DFT results

W2Se7 [No. 143] by HSE06+D3 → volume per atom 21.6 Å3/atom
K2Na2CaP14 [R-3] by HSE → volume per atom 29.2 Å3/atom
KCu4S3 [No. 123] by r²SCAN → volume per atom 17.4 Å3/atom
platinum diselenide [No. 166] by r²SCAN+D4 → volume per atom 25.3 Å3/atom; vs lab value: PtSe2 (P-3m1): volume 20.18 Å³/atom (diffraction)
Co3Ni2Pt3Cu [No. 5] by r²SCAN → volume per atom 12.6 Å3/atom
InGa2Se4 [No. 9] by r²SCAN+rVV10 → volume per atom 27.2 Å3/atom
PbScS3 [No. 148] by r²SCAN → volume per atom 26.3 Å3/atom
YB2C4 [No. 6] by r²SCAN → volume per atom 10.2 Å3/atom
Rb3Ca2W2O8(AsO4) [No. 15] by r²SCAN → volume per atom 17.6 Å3/atom
MnBe2As2 [No. 164] by r²SCAN → volume per atom 15.6 Å3/atom
InHf4S7 [No. 166] by r²SCAN+rVV10 → volume per atom 21.7 Å3/atom
Cu2ZnSnSe2S2 [No. 42] by HSE → volume per atom 21.8 Å3/atom
KTe2 [No. 71] by r²SCAN+rVV10 → volume per atom 37.3 Å3/atom
Ag3Cu8AuO6 [No. 12] by r²SCAN+U → volume per atom 14.5 Å3/atom
La4As3 [No. 139] by r²SCAN+rVV10 → volume per atom 29.2 Å3/atom
Y5C3 [No. 166] by r²SCAN → volume per atom 21.9 Å3/atom